CdCa2O3 (space group No. 71) by SevenNet-0 (machine-learned potential) -> volume per atom 14 Å3/atom
BeLiAs (space group No. 186) by AM05 -> calculated E_g^dir 1.668 eV
Sr4SbPBr2 (space group I-4m2), at 1 GPa by r2SCAN (remark: without LO-TO splitting) -> ω_max(Γ) 260 cm⁻¹
MgTi2Rh3 (space group P4/mmm) by HISS (remark: without LO-TO splitting) -> ω_max(Γ) 341 cm⁻¹
PdSe2 (space group Pbca), -1% uniaxial strain along [100] by PBEsol -> volume per atom 19 Å3/atom [experimental value: unstrained PdSe2 (Pbca): volume 21.20 Å³/atom (diffraction)]
Bi2Mg2Sr (space group No. 139), +2% biaxial strain in (001), no Poisson relaxation by GW (G0W0 from r2SCAN) (remark: doubtful: the step to a band edge, which was taken from another method's bands, may not hold here) -> calculated E_g^dir 0.534 eV
Fe2CrCSn (space group No. 123) by PBEsol -> total magnetic moment per atom 0.6 μB per atom
TlGeI3 (space group R-3) by PBEsol -> lowest zone-center optical phonon frequency (negative if imaginary) 23.88 cm⁻¹, relative permittivity ε_r (electronic contribution, averaged over directions) 7.154, n_avg (long-wavelength limit, mean over directions) 2.675
MgNi2Al (space group P63/mmc) by r2SCAN -> density of states N(E) averaged over approximately E_F ± 0.2 eV 0.542 states/eV per atom
Mg6Hf2ZrIn3 (space group C2/m), at 4 GPa by r2SCAN+rVV10 -> volume per atom 20 Å3/atom
sodium hexafluoroniobate (space group No. 225) by AM05 -> calculated bandgap energy 5.5 eV
half-Heusler IrTiAs (space group No. 216), P = 4 GPa by PBEsol (remark: without LO-TO splitting) -> ω_max(Γ) 267 cm⁻¹
BeZnSe2 (space group I-42d) by SevenNet-l3i5 (machine-learned potential) -> volume per atom 20 Å3/atom
CsLi2Cl2I (space group P21/m) by r2SCAN -> volume per atom 32 Å3/atom
ordered ZrPtSe3.5Te0.5 (space group No. 156) by rVV10 -> density of states N(E) averaged over approximately E_F ± 0.4 eV 0.293 states/eV per atom, G_H 24.06 GPa, E_VRH 60.66 GPa, stiffness matrix element C11 119.3 GPa, stiffness matrix element C12 34.80 GPa, stiffness matrix element C13 22.04 GPa
ordered Zn0.5Hg0.5TiO3 (space group No. 146), ε_[0001] = +1.2%, uniaxial by r2SCAN -> static k value 29
K5Li3O4 (space group P-43m) by PBEsol -> volume per atom 17 Å3/atom
Al2CuAg3 (space group No. 6) by mBEEF -> calculated bandgap energy 0.0 eV
Ni5Ge (space group No. 65) by PBEsol -> formation energy per atom -0.2 eV/atom
NbYS4 (space group No. 13) by PBEsol -> m_e* 1.18 m0
CuAlTe2 (space group I-42d), -1.6% biaxial strain in the (001) plane by r2SCAN -> calculated bandgap energy 1.7 eV [experimental value: unstrained CuAlTe2 (I-42d): band gap 2.06 eV (approximate)]
Al2CuAuO4 (space group No. 187), P = 4 GPa by PET-OMAD-S (machine-learned potential) -> volume per atom 10 Å3/atom
CaY2Au3 (space group P4/mmm) by r2SCAN -> ρ(300 K) 21 μΩ-cm
ordered Ba2Sb0.5As0.5 (space group No. 123) by PBEsol -> calculated bandgap energy 0.0 eV